First-principles data

| Compound | Space group | Case | Method | Remark | Result | observed |
|---|---|---|---|---|---|---|
| stannite Cu2HgSiTe4 | I-42m | substitutional As on the Cu site (As(Cu)), 1 in 8 | DFT-HSE06 | - | theoretical widest gap near the Fermi level 0.484 eV; theoretical gap between filled and empty levels 0.000 eV | - |
| Y2CN2O2 | P63/mmc | Si substituting for C, 1 in 6 | DFT-r2SCAN | - | theoretical widest gap near the Fermi level 2.418 eV; theoretical gap between filled and empty levels 2.418 eV | - |
| Mg1 O6 W1 Zn2 | R3 | - | r²SCAN0 | - | theoretical widest gap near the Fermi level 5.202 eV; theoretical gap between filled and empty levels 5.202 eV | - |
| S2 Se4 Zr3 | - | neutral Se vacancy defect (Vac(Se)) (site 2 of 2) in a sheet, 27-atom cell | HISS | - | theoretical widest gap near the Fermi level 1.873 eV | - |
| Br1 H1 N2 Sr4 | R-3m | neutral H vacancy defect (Vac(H)), 32-atom cell | DFT-r2SCAN | - | theoretical widest gap near the Fermi level 1.128 eV; theoretical gap between filled and empty levels 1.128 eV | - |
| AgBC4N4 | P-43m | - | vdW-DF-cx | - | theoretical widest gap near the Fermi level 4.395 eV; theoretical gap between filled and empty levels 4.395 eV | - |
| ordered Zr0.75Hf0.25O2 | Pmm2 | substitutional N on the O site (N(O)) (site 1 of 6), 6.25% N | DFT-PBEsol | doubtful | theoretical widest gap near the Fermi level 1.841 eV | - |
| ordered GaTe0.375Se0.625 | - | substitutional As on the Se site (As(Se)) (site 1 of 5) in a sheet, 20% As | DFT-HSE06 | - | theoretical widest gap near the Fermi level 1.454 eV; theoretical gap between filled and empty levels 0.000 eV | - |
| double perovskite Sr2AlTaO6 | Fm-3m | Ga substituting for Al, 1 in 4 | DFT-r2SCAN | - | theoretical widest gap near the Fermi level 4.241 eV; theoretical gap between filled and empty levels 4.241 eV | - |
| ordered Mg0.25Cd0.5Zn0.25S | I-4 | neutral antisite Zn on the Mg sublattice (Zn(Mg)), 32-atom cell | r²SCAN+D4 | - | theoretical widest gap near the Fermi level 2.207 eV; theoretical gap between filled and empty levels 2.207 eV | - |
| ordered In0.5Al0.5P0.5Sb0.5 | P2221 | substitutional As on the Sb site (As(Sb)), 25% As | evGW0@r²SCAN | doubtful: differences from other cells or methods may come from unequal k-meshes, smearings or other settings | theoretical widest gap near the Fermi level 0.949 eV; theoretical gap between filled and empty levels 0.949 eV | - |
| reidite (zirconium silicate) | I41/a | substitutional As on the O site (As(O)), 1 in 16 | DFT-HSE06 | - | theoretical widest gap near the Fermi level 1.607 eV; theoretical gap between filled and empty levels 1.607 eV; net spin moment of the cell 1 μB; largest spin moment on one atom 0.337 μB | undoped ZrSiO4 (I41/amd): band gap = 7.1 eV (estimate from synchrotron-excited luminescence spectra) |
| Cd1 Cl6 In1 Ti1 | P312 | neutral Cl vacancy defect (Vac(Cl)), 27-atom cell | DFT-HSE06 | doubtful | theoretical widest gap near the Fermi level 1.659 eV | - |
| ordered Ga0.125Al0.875As0.5Sb0.5 | R3 | - | DFT-HSE06 | - | theoretical widest gap near the Fermi level 0.579 eV; theoretical gap between filled and empty levels 0.579 eV | - |
| spinel nickel germanate | - | - | CAM-B3LYP | - | theoretical widest gap near the Fermi level 7.143 eV; theoretical gap between filled and empty levels 7.143 eV; largest spin moment on one atom 1.739 μB | ordered moment = 2.2 μB (cubic, for Ni, 4.2 K) |
| In3Ga5Te4Se4 | Pm | neutral Se-on-Te antisite (site 4 of 4), 32-atom cell | PBE0+SOC | - | theoretical widest gap near the Fermi level 1.719 eV; theoretical gap between filled and empty levels 1.719 eV | - |
| Pt3 Rb2 Se4 | Fmmm | substitutional Ba on the Rb site (Ba(Rb)), 1 in 8 | DFT-HSE06 | - | theoretical widest gap near the Fermi level 1.827 eV; theoretical gap between filled and empty levels 0.000 eV | - |
| monoclinic silver carbonate | - | substitutional Sb on the Ag site (Sb(Ag)), 1 in 12 | DD-RSH-CAM | - | theoretical widest gap near the Fermi level 2.393 eV; theoretical gap between filled and empty levels 2.393 eV | undoped Ag2CO3 (monoclinic, P21/m): band gap = 2.5 eV |
| Sr2Bi2O2S3 | C2/m | P substituting for O, 1 in 6 | DFT-HSE06 | - | theoretical widest gap near the Fermi level 1.283 eV; theoretical gap between filled and empty levels 1.283 eV; net spin moment of the cell 1 μB; largest spin moment on one atom 0.517 μB | - |
| ZrSn3S4Se4 | C2/m | Te substituting for S (next to 2 Sn and 1 Zr), 1 in 8 | DFT-HSE06 | - | theoretical widest gap near the Fermi level 0.524 eV; theoretical gap between filled and empty levels 0.524 eV | - |
| chalcopyrite zinc germanium arsenide | - | substitutional Ta on the Ge site (Ta(Ge)), 25% Ta | DFT-HSE06 | - | theoretical widest gap near the Fermi level 0.677 eV; theoretical gap between filled and empty levels 0.000 eV | undoped ZnGeAs2 (I-42d): band gap = 1.16 eV (thermal gap, extrapolated to 0 K, conductivity) |
| selenium (Se) | P212121 | - | HSE06+D3(BJ) | - | theoretical widest gap near the Fermi level 2.299 eV; theoretical gap between filled and empty levels 2.299 eV | Se (hexagonal tellurium structure): band gap = 1.8 eV (298 K) |
| Al1 In5 P6 | C2 | neutral native P interstitial (P(i)), 36-atom cell | DD-RSH-CAM | - | theoretical widest gap near the Fermi level 0.869 eV; theoretical gap between filled and empty levels 0.869 eV; net spin moment of the cell 1 μB; largest spin moment on one atom 0.258 μB | - |
| Ag2HgBr2I2 | C2 | - | DFT-HSE06 | - | theoretical widest gap near the Fermi level 2.310 eV; theoretical gap between filled and empty levels 2.310 eV | - |